DFT results

G0W0@r2SCAN run on SrCaSi₂F₁₂ (No. 166), gap: G0W0, wavelength: 157, thickness: 500 finished: one-shot GW gap Eg to which the spectrum is adjusted = 12.92 eV
G0W0@r2SCAN run on γ-InSe (R3m), gap: G0W0, wavelength: 589, thickness: 500 finished: one-shot GW gap Eg to which the spectrum is adjusted = 1.44 eV; vs experiment: band gap 1.22 eV (modulated reflectance at room temperature)